Simulation summary

Measurements on HfGeSe (P4/nmm) find a volume of 18.61 Å³/atom (diffraction). At the r2SCAN+rVV10 level, HfGeSe (I4/mmm) shows a volume of 18.7 Å³ per atom.
According to r2SCAN+rVV10, the (10-17) surface of Mg4Zn2As2Te3 (R-3m) has an ionization energy of 4.19 eV.
According to r2SCAN+rVV10, ZnInGa2As3Te (Cmc2_1) has a bulk modulus of 63 GPa.
According to HSE06, on the structure from r2SCAN, SrIr2O6 (P-31m) has an electronic permittivity of 9.17.
At the r2SCAN+rVV10 level, BaLaH3O (P4/nmm) shows a shear modulus of 31 GPa and a Young's modulus of 79 GPa.
According to DFT (r2SCAN), CuP15 (P-1) has an electronic permittivity by r2SCAN of 8.00.
According to DFT (r2SCAN), the (10-12) surface of Sr2CoTaO6 (P-62c) (without spin polarization) has a surface energy of 1.86 J/m².
At the DFT (r2SCAN) level, the neutral point defect Va_N in NaWN2 (P6_3/mmc) (N-rich) shows a formation energy of -0.77 eV.
Experimentally, CuInSe2 (I-42d) has a band gap of 1.04 eV (chalcopyrite, single crystal, 300 K, spectroscopic ellipsometry). At the hybrid DFT (HSE06) level, alpha-CuInSe2 shows a calculated band gap of 0.78 eV.
At the DFT (r2SCAN) level, the (001) surface of Ti2TaN3 (Immm) shows a work function of 2.84 eV.
At the r2SCAN+U level, the (0001) surface of NiAl2SiO6 (R3) (remark: may be polar) shows a surface energy of 2.03 J/m².
At the DFT (r2SCAN) level, a neutral Ba vacancy in BaIrAs3 (I4mm) shows a change of the net moment by a vacancy of 0.00 μB.